First-principles data

r²SCAN+D3(BJ) run on ordered Zr0.5Ti0.5Te2 [P2/m], under +5.4% shear between [010] and [100] finished: calculated bandgap energy = 0.00 eV
OFR2 run on ZrZn2Ga [I4/mmm] finished: E_form = -0.23 eV per atom
r²SCAN run on YCoAl2 [Cmcm], uniaxially strained by +1% along [100] finished: lowest zone-center optical phonon frequency (negative if imaginary) = 113.2 cm⁻¹
PBEsol run on Ti3Si5C8 [P3m1] finished: electron band mass = 0.69 m_0
AM05 run on NbRu2Ni [P4/mmm] finished: lowest zone-center optical phonon frequency (negative if imaginary) = 162.8 cm⁻¹
r²SCAN run on kesterite-type Cu2ZnSnS4, -2.4% equibiaxial strain in (001) (remark: without LO-TO splitting) finished: highest phonon wavenumber at q = 0 (without LO–TO splitting) = 355 cm⁻¹; vs lab value: unstrained Cu2ZnSnS4 (I-4): highest zone-centre phonon = 352 cm⁻¹ (single crystal, polarised Raman scattering)
PBEsol run on Al8Si [I4/mmm] finished: DOS within ~0.2 eV of EF = 0.404 states/eV per atom
PET-OMat-S (machine-learned potential) run on Cu2Al [Cmcm] finished: average volume per atom = 12.6 A^3/atom